formula	symmetry	system	method	remark	volume [Å³ per atom]	measured
AlCu$_{2}$Mo	F-43m, no. 216	-	RPBE	-	14	-
InTi	Pm-3m, no. 221	-	vdW-DF-cx	-	19	-
MoRe$_{2}$Ti	Fm-3m, no. 225	-2% biaxial strain in the (110) plane	PBEsol	-	14	-
Ge5SiC2	R3m	+2% biaxial strain in the (0001) plane	AM05	-	18	-
triiron silicide (Fe$_{3}$Si)	Pm-3n, no. 223	-	PBE	-	11	Fe3Si (Fm-3m): volume = 11.34 Å³/atom (diffraction)
2H-SiC	P63mc	started as wurtzite	revPBE	-	11	volume = 10.34 Å³/atom (diffraction)
BaPtCd	P-6m2	-	PBE	-	30	-
CdSe	Fm-3m	-	RPBE	-	25	CdSe (P63mc): volume = 28.05 Å³/atom (diffraction)
LiNbO3-type FeInO$_{3}$	R3c, no. 161	-	r2SCAN	not the ground state	11	FeInO3 (P63/mmc): volume = 11.67 Å³/atom (296 K, diffraction)
GaNaO$_{6}$Zr$_{2}$	P4/mmm, no. 123	-	PBEsol	-	14	-
RuIrGeSi	P4mm	-0.5% biaxial strain in the (001) plane	PBEsol	-	13	-
GeSi$_{9}$	Cm, no. 8	-1% uniaxial strain along [010]	PET-MAD-S 1.6 (machine-learned potential)	-	20	-